Calculated properties

- monoclinic sodium silicide (NaSi) in C2/c: HSE calculated direct band gap 1.74 eV
- monoclinic Ga$_2$AlTe$_3$ in C2/m: HSE calculated direct band gap 1.96 eV
- triclinic TiV$_4$MoO$_9$ in P$\bar{1}$: HSE calculated direct band gap 1.56 eV, mass per unit volume 5.27 g/cc, energy above the lowest-energy combination of other phases 36 meV/atom
- RaGe2O5 in Cmce: HSE calculated direct band gap 3.78 eV, calculated band gap in the presence of spin-orbit coupling 3.78 eV, mass per unit volume 7.29 g/cc, energy above the lowest-energy combination of other phases 79 meV/atom
- RbGaSe3 in Cc: HSE calculated direct band gap 2.67 eV
- orthorhombic CdIn$_3$O$_5$F in I2$_1$2$_1$2$_1$: HSE calculated direct band gap 2.07 eV, calculated band gap in the presence of spin-orbit coupling 2.07 eV
- monoclinic Li$_2$GdSiN$_3$ in C2/m: HSE calculated direct band gap 3.34 eV, calculated band gap in the presence of spin-orbit coupling 3.13 eV
- monoclinic AgHg$_2$InS$_4$ in Cm: HSE calculated direct band gap 0.69 eV, calculated band gap in the presence of spin-orbit coupling 0.68 eV
- monoclinic Si$_3$SbAs$_2$ in C2/m: HSE calculated direct band gap 1.55 eV, calculated band gap in the presence of spin-orbit coupling 1.46 eV
- tetragonal PbCdBr$_4$ in I4$_1$/a: HSE calculated direct band gap 4.27 eV
- YMoN3 in C2/c: HSE calculated direct band gap 3.20 eV, calculated band gap in the presence of spin-orbit coupling 2.97 eV
- cubic Tl$_4$TiS$_4$ in P$\bar{4}$3m: HSE calculated direct band gap 2.29 eV
- Mg2Be6Te3Se5 in Pm: HSE calculated direct band gap 3.48 eV
- monoclinic CaCdHf$_2$O$_6$ in P2$_1$/m: HSE calculated direct band gap 5.04 eV
- monoclinic CaAs$_2$O$_6$ in C2/c: HSE calculated direct band gap 5.28 eV, calculated band gap in the presence of spin-orbit coupling 5.28 eV, mass per unit volume 3.44 g/cc, energy above the lowest-energy combination of other phases 61 meV/atom
- cubic K$_3$LiMg$_4$Te$_4$Cl$_4$ in P$\bar{4}$3m: HSE calculated direct band gap 3.96 eV, calculated band gap in the presence of spin-orbit coupling 3.73 eV
- cubic strontium pyroantimonate (Sr$_2$Sb$_2$O$_7$) in Fd$\bar{3}$m: HSE calculated direct band gap 0.07 eV
- trigonal NaB$_3$N in P$\bar{3}$m1: HSE calculated direct band gap 2.45 eV
- monoclinic potassium digermanate (K$_2$Ge$_2$O$_5$) in P2$_1$/c: HSE calculated direct band gap 4.94 eV, calculated band gap in the presence of spin-orbit coupling 4.94 eV
- triclinic AuC$_{12}$F$_{23}$ in P1, non-spin-polarized: rev-vdW-DF2 calculated direct band gap 2.14 eV
- tetragonal MgInAlS$_4$ in P4$_1$22: HSE calculated direct band gap 2.83 eV, calculated band gap in the presence of spin-orbit coupling 2.83 eV
- tetragonal K$_2$Sn$_2$O$_3$ in P4$_1$2$_1$2: HSE calculated direct band gap 1.76 eV, calculated band gap in the presence of spin-orbit coupling 1.71 eV
- BN in P-62c: r2SCAN+rVV10 calculated direct band gap 4.56 eV; vs experiment: BN (hexagonal (h-BN), P63/mmc): smallest direct gap 6.4 eV (film, 300 K, photocurrent spectroscopy)
- monoclinic CaBiO(CO$_3$)F in C2/m: HSE calculated direct band gap 4.40 eV
- tetragonal Si$_5$S$_2$ in P$\bar{4}$m2: HSE calculated direct band gap 0.90 eV
- tetragonal Ba$_8$O$_7$(O$_2$) in P4/mbm: HSE calculated direct band gap 3.44 eV
- La2HfO5 in Pnma: HSE calculated direct band gap 5.62 eV
- Sr2NCl in R-3m: HSE calculated direct band gap 2.92 eV, calculated band gap in the presence of spin-orbit coupling 2.90 eV
- monoclinic NaAlSe$_2$ in Cc: HSE calculated direct band gap 3.29 eV, calculated band gap in the presence of spin-orbit coupling 3.28 eV
- trigonal Ca$_4$Nb$_2$O$_9$ in P$\bar{3}$c1: HSE calculated direct band gap 5.60 eV
- pyrochlore lutetium stannate: HSE calculated direct band gap 4.39 eV
- tetragonal LiCuBeSnS$_4$ in I$\bar{4}$: HSE calculated direct band gap 2.63 eV, mass per unit volume 3.57 g/cc, energy above the lowest-energy combination of other phases 1 meV/atom